Computed values

When Sc3Te4 [R3m, no. 160] is calculated with r2SCAN+rVV10, the magnetization M is 0.00 μB per atom.

We ran PBEsol on Mo2ReSi [P42/mmc] and found that its shear modulus G is 128 GPa and its elastic modulus (E) is 336 GPa.

We ran r2SCAN+U on a (10-12) slab of ScMo3O7(OH) [P63mc, no. 186] (remark: may be polar) and found that its surface energy γ is 1.50 J/m^2.

We ran Boltzmann equation in r2SCAN on LaSiP3 [Pna21, no. 33] (temperature: 300) and found that its orientation-averaged phonon thermal conductivity at 300 K from r²SCAN Boltzmann transport calculations is 5.49 W/(m K), its minimum over directions of the r2SCAN lattice thermal conductivity (LTC) at 300 K is 2.85 W/(m K), its lattice thermal conductivity anisotropy κ_max/κ_min at 300 K (r2SCAN) is 2.9, its mean fractional phonon linewidth ⟨Γ/ω⟩ at T = 300 K from r²SCAN is 0.9 % and its coherence fraction κC/(κP + κC) at 300 K from r2SCAN BTE calculations is 3.14 %.

When Ca5(PO4)3F [P63/m, no. 176] is calculated with r2SCAN, the mean atomic volume is 12.4 Å3/atom. When Ca5(PO4)3F (P63/m) is measured, the volume is 12.47 Å³/atom (diffraction).

We ran PBEsol on PtPo7O16 [C2] and found that its calculated bandgap energy is 1.58 eV.

When CsCdAs [P63/mmc, no. 194] is calculated with r2SCAN+rVV10, the bulk modulus is 30 GPa.

We ran r2SCAN on KYTe2 [R-3m, no. 166] and found that its mh* along the lightest direction is 0.40 m_e, its largest principal effective mass of holes is 2.63 m_e, its DOS effective mass md* for holes is 1.10 m_e, its VB1–VB2 splitting at the VBM is 0.00 eV, its minimum energy spacing between the highest and second-highest valence bands near the band edge is 0.00 eV and its splitting between the spin-up and spin-down valence band maxima is 0.00 eV.

When Cs4TeI2 [Cmmm] is calculated with r2SCAN, the shear modulus G is 3 GPa and the elastic modulus (E) is 7 GPa.

When TlCuHfS3 [Cmcm, no. 63] (temperature: 900, carriers: electrons, doping: 19) is calculated with r2SCAN, the longitudinal elastic stiffness given to AMSET is 87 GPa.

When LiAl2C2 [P-3m1, no. 164] is calculated with PBEsol, the magnetization M is 0.00 μB per atom.

We ran HSE06+D3 on SbOF2 [P-1, no. 2] and found that its mean atomic volume is 15.4 Å3/atom.

We ran r2SCAN+rVV10 on the SrNiO3(1 1 1) surface [C2/c, no. 15] (spin-restricted) (remark: may be polar) and found that its surface energy γ is 1.48 J/m^2.

We ran r2SCAN on the (11-1) surface of YScO2(O2) [Cm] and found that its surface energy γ is 0.91 J/m^2.

We ran HSE06 on SrTa2Si4O14 [Pc, no. 7] and found that its calculated bandgap energy is 5.77 eV.

When RbBa2Zr2N4F [I4/mmm, no. 139] is calculated with r2SCAN, the decomposition energy ΔEd (compound minus competing phases) is 37 meV atom⁻¹.

When cubic BaTiO3 is calculated with HSE06, of the electrons alone, at long wavelengths, the birefringence is 0.000 and the n is 2.330. As measured, BaTiO3 (Pm-3m) has a refractive index of 2.4 (cubic, single crystal, approximate, above Curie point, interferometry). As measured, BaTiO3 (phase not stated) has a size of the birefringence of 0.056 (single crystal, at 546 nm, flux-grown, ferroelectric phase).

When BiCu2O4 [P2/m, no. 10] is calculated with r2SCAN+U with the gap of HSE06, with independent particles, the k_film(193 nm) is 0.93 and the optical constant n of the film at a wavelength of 193 nm is 1.96.

When TiPt5Zn2 [P4/mmm] (spin-orbit: if heavy) is calculated with Eliashberg theory (on r2SCAN's linear response, with PBEsol's spin-orbit correction), the Tc (iso. Eliashberg, r2SCAN, incl. any SOC correction) is 0.0 K, the anisotropic Migdal–Eliashberg critical temperature Tc (r²SCAN, SOC-corrected where applicable) is 0.0 K, the electron-phonon mass enhancement parameter λ at the r2SCAN level, after any spin-orbit coupling correction is 0.24, the logarithmic average phonon frequency ω_log in r2SCAN, including any spin-orbit correction is 10.4 meV, the γ (r2SCAN, with SOC correction if any) is 5.14 mJ/(mol K²) and the λ⟨ω²⟩ is 42 meV².

When GaPHI [P3m1, no. 156] is calculated with HSE06+D3, the calculated bandgap energy is 1.48 eV.

We ran HSE06 on CaScAsF2 [P63mc, no. 186] and found that its calculated minimum vertical gap between the valence and conduction bands is 2.04 eV and its calculated band gap including spin-orbit coupling is 1.96 eV.

When CdGa4ON4 [P63mc, no. 186] is calculated with r2SCAN, the calculated minimum vertical gap between the valence and conduction bands is 1.43 eV.

We ran Meep, on r2SCAN on MoReSi2 [P-6m2] (gap: HSE06, wavelength: 193, period: 100, width: 30, height: 150) and found that its wire-grid polarisation extinction ratio for 193 nm light is 28.2 dB and its WGP transmission T (λ = 193 nm) is 32 %.

When Ag3Cr7O12 [P63/mcm, no. 193] (carriers: holes) is calculated with HSE06 (remark: without spin-orbit coupling), the mh* in the lightest direction (HSE06) is 5.94 m_e, the assured hole density-of-states effective mass (HSE06) is 10.92 m_e, the p-type Fermi surface complexity factor calculated with the HSE06 hybrid functional is 2.8, the assured HSE06 complexity factor for holes is 1.5 and the minimum vertical separation between the two highest valence bands near the VBM (HSE06) is 0.00 eV.